{"compound": "Na₆OTe₂", "space_group": "Fm-3m, no. 225", "method": "r²SCAN+rVV10", "calculated least direct gap [eV]": 1.34}
{"compound": "PtTe₂", "space_group": "P6₃/mmc, no. 194", "method": "HSE06 hybrid DFT", "calculated least direct gap [eV]": 0.76, "experimental value": "PtTe2 (1T monolayer, P-3m1): band gap 0.51 eV (monolayer, film, scanning tunneling spectroscopy)"}
{"compound": "Be₂LiK₃F₈", "space_group": "P-3m1, no. 164", "method": "r2SCAN meta-GGA", "calculated least direct gap [eV]": 8.45}
{"compound": "NbCsF₆", "space_group": "Fm-3m, no. 225", "method": "HSE06 hybrid DFT", "calculated least direct gap [eV]": 7.79}
{"compound": "AlLiCs₂F₆", "space_group": "P4/mmm, no. 123", "method": "HSE06 hybrid DFT", "calculated least direct gap [eV]": 8.96}
{"compound": "CaMgSiO4·H2O", "space_group": "Cc", "method": "r²SCAN+rVV10", "calculated least direct gap [eV]": 5.19}
{"compound": "CuAgTl₂F₆", "space_group": "Fm-3m, no. 225", "method": "HSE06+D3", "calculated least direct gap [eV]": 2.04, "density [g/cm³]": 7.33}
{"compound": "ThRb₂F₆", "space_group": "P-62m, no. 189", "method": "r2SCAN meta-GGA", "calculated least direct gap [eV]": 7.20}